orthorhombic HfGeO4 (Cmmm, no. 65), uniaxial [010] strain of -0.75% by HSE06@PBE => computed smallest direct gap 3.224 eV
monoclinic YLuTa2O8 (P2, no. 3), +2.4% (010) biaxial strain by HSE06@PBE => computed smallest direct gap 6.257 eV
MgPb3Se2Te2 (P3m1) by GGA-PBEsol => computed smallest direct gap 1.025 eV
trigonal CdZrCSe (P3m1, no. 156), uniaxial [0001] strain of -1% by HSE => computed smallest direct gap 1.787 eV
PbMgFeH6 (F-43m) by HSEsol => computed smallest direct gap 2.480 eV
InGa2AlO6 (Cm), -2% uniaxial strain along [001] by LDA => computed smallest direct gap 1.917 eV
Cd2SeTe (R3m), +3% biaxial strain in the (0001) plane, other dimensions held by r2SCAN+D4 => computed smallest direct gap 0.626 eV
LiBiTi2O6 (R3), -2% biaxial strain in the (0001) plane by GGA-PBE => computed smallest direct gap 2.974 eV
orthorhombic Cd3F2Br2Cl2 (Fmmm, no. 69), uniaxial [010] strain of +2% by WC => computed smallest direct gap 2.057 eV
SnSi2O6 (C222) by HSE => computed smallest direct gap 5.162 eV
Al2TeSe, atomically thin sheet by GGA-PBE => computed smallest direct gap 1.899 eV
Sn2GeSi3N8 (Pm), +0.75% biaxial strain in the (001) plane by HSE06@PBE => computed smallest direct gap 3.293 eV
monoclinic InGa5P3As3 (Pm, no. 6) by GW (G0W0@PBE) => computed smallest direct gap 1.401 eV
zinc-blende HfC by rev-vdW-DF2 => computed smallest direct gap 0.188 eV
cubic CsPbI3, under 4 GPa by GW (G0W0@PBE) => computed smallest direct gap 1.545 eV
orthorhombic Ag2PbGeTe4 (Ama2, no. 40), -2.4% (001) biaxial strain by GGA-PBEsol => computed smallest direct gap 0.283 eV
monoclinic LiPSe2 (Cc, no. 9) by SCAN => computed smallest direct gap 1.158 eV
rhombohedral InLiH2F2 (R3m, no. 160) by optB88-vdW => computed smallest direct gap 2.827 eV
monoclinic HfTi3O8 (P2/m, no. 10), -1.5% (100) biaxial strain by GGA-PBEsol => computed smallest direct gap 2.174 eV
rhombohedral Na2Ba6TaBiO12 (R-3, no. 148) by PBE0@PBE => computed smallest direct gap 4.726 eV
ZnF2 (Fm-3m) by GGA-PBE (remark: doubtful) => computed smallest direct gap 4.074 eV [lab value: ZnF2 (P42/mnm): band gap = 7.0 eV]
trigonal ScLuO3 (P3m1, no. 156) by GW (G0W0@PBE) (remark: doubtful: the result may have an error that comes from the set-up or the analysis) => computed smallest direct gap 4.563 eV
Cs2Pb2Br5I (Cmmm), -0.8% biaxial strain in the (010) plane by GGA-PBEsol => computed smallest direct gap 1.391 eV
rutile TiO2, -3% (001) biaxial strain by LDA => computed smallest direct gap 1.823 eV [lab value: unstrained TiO2 (rutile, P42/mnm): smallest direct gap = 3.2 eV]
trigonal Ga3AlN4 (P3m1, no. 156), +2.4% (10-10) biaxial strain by GGA-PBE => computed smallest direct gap 2.026 eV [lab value: Ga3AlN4 (alloy, P63mc): band gap = 3.95 eV (film, 106 nm, 300 K, spectroscopic ellipsometry)]
monoclinic Bi4O4SeTe (C2/m, no. 12) by GGA-PBE (remark: doubtful: the gap is so narrow that the bands may be crossed or inverted) => computed smallest direct gap 0.086 eV
Al2PAs (R3m), +2% biaxial strain in the (0001) plane by LDA => computed smallest direct gap 1.733 eV
beta-Ga2O3, +2% [010] uniaxial strain, lateral dimensions fixed by HSE06@PBE => computed smallest direct gap 3.450 eV [lab value: unstrained Ga2O3 (β, C2/m): smallest direct gap = 4.9 eV (ARPES)]
orthorhombic Sr2TiSnO6 (Pmm2, no. 25), under 7.5 GPa by LDA => computed smallest direct gap 2.526 eV
trigonal MgCdZn2O4 (P3m1, no. 156) by HSE => computed smallest direct gap 2.015 eV
GeSi9 (Cm), at 6 GPa by HSE06@PBE => computed smallest direct gap 1.450 eV
GaS, atomically thin sheet, ε_biax = +4.8% in plane by GGA-PBE => computed smallest direct gap 1.467 eV